Calculated properties

Calculations on 2H-WSe2 (P63/mmc) with revPBE (remark: it relaxed far from the starting structure) yield a lattice constant a of 3.340 Å and a lattice constant c of 19.239 Å. As measured, it has a = 3.28, c = 12.98 Å (hexagonal). With r2SCAN, we obtain for ReB4 (P63/mmc) a lattice constant a of 2.929 Å and a lattice constant c of 10.779 Å. In the lab, it shows a = 2.93, c = 10.815 Å (hexagonal, puckered boron layers linked by B2 dumbbells, 300 K, synchrotron powder XRD). With PBEsol, we obtain for Ba$_3$Bi$_2$TeO$_9$ (P$\bar{3}$c1) a lattice constant a of 6.191 Å and a lattice constant c of 14.703 Å. Experimentally, it has a = 6.183, c = 14.864 Å (diffraction). With B3LYP, we obtain for Ti3SiC2 (P63/mmc) a lattice constant a of 3.085 Å and a lattice constant c of 17.697 Å. When Ti3SiC2 (P63/mmc) is measured, a = 3.06, c = 17.69 Å. Calculations on rutile TiO2 (P42/mnm) with r2SCAN yield a lattice constant a of 4.597 Å and a lattice constant c of 2.953 Å. Experimentally, it has a = 4.594, c = 2.962 Å (rutile). Calculations on PbO-type FeTe with rev-vdW-DF2 yield a lattice constant a of 3.618 Å and a lattice constant c of 6.479 Å. When it is measured, a = 3.82, c = 6.29 Å (295 K, powder X-ray diffraction). With PBE+D3, we obtain for olivine-type LiNiPO$_4$ (remark: D3 may have made this false) a lattice constant a of 10.020 Å, a lattice constant b of 5.853 Å and a lattice constant c of 4.680 Å. Experimentally, it has a = 10.03, b = 5.847, c = 4.677 Å (olivine, orthorhombic, single crystal, 300 K, Pnma setting, neutron diffraction, on the paper's own axes). Calculations on hedenbergite (CaFeSi$_2$O$_6$) with r2SCAN yield a lattice constant a of 9.850 Å, a lattice constant b of 8.991 Å, a lattice constant c of 5.237 Å and a cell angle β of 104.45 degrees. Measurements on CaFeSi2O6 (C2/c) find a = 9.843, b = 9.007, c = 5.24 Å (1.4 K, powder neutron diffraction, on the paper's own axes). With r²SCAN+rVV10, we obtain for Tl-2212 (Tl$_2$Ba$_2$CaCu$_2$O$_8$) a lattice constant a of 3.829 Å and a lattice constant c of 29.780 Å. In the lab, it shows a = 3.85, c = 29.318 Å (Tl2212). With RPBE, we obtain for GdAlO$_3$ perovskite (Pnma) a lattice constant a of 5.426 Å, a lattice constant b of 7.575 Å and a lattice constant c of 5.321 Å. Measurements on it find a = 5.29, b = 7.44, c = 5.25 Å (powder XRD, on the paper's own axes). Calculations on BiTeCl (P6$_3$mc) with r2SCAN yield a lattice constant a of 4.285 Å and a lattice constant c of 13.113 Å. Experiment gives it a = 4.241 Å. With PBE, we obtain for isoferroplatinum (FePt$_3$) a lattice constant a of 3.905 Å. As measured, it has a = 3.866 Å (isoferroplatinum). With LDA, we obtain for CdSiP$_2$ chalcopyrite a lattice constant a of 5.587 Å and a lattice constant c of 10.457 Å. When it is measured, a = 5.678, c = 10.423 Å (tetragonal). Calculations on orthorhombic Cd$_2$SnO$_4$ with LDA yield a lattice constant a of 5.506 Å, a lattice constant b of 9.818 Å and a lattice constant c of 3.167 Å. Experimentally, it has a = 5.546, b = 9.888, c = 3.193 Å (diffraction, on the paper's own axes). Calculations on Dy2O3 (Ia-3) with PBE yield a lattice constant a of 10.671 Å. In experiments on it, a = 10.667 Å (cubic C-type (bixbyite)). With LDA, we obtain for Pd2HfIn (Fm-3m) a lattice constant a of 6.444 Å. Experimentally, Pd2HfIn (Fm-3m) has a = 6.53 Å (L2_1 Heusler, polycrystal, powder XRD).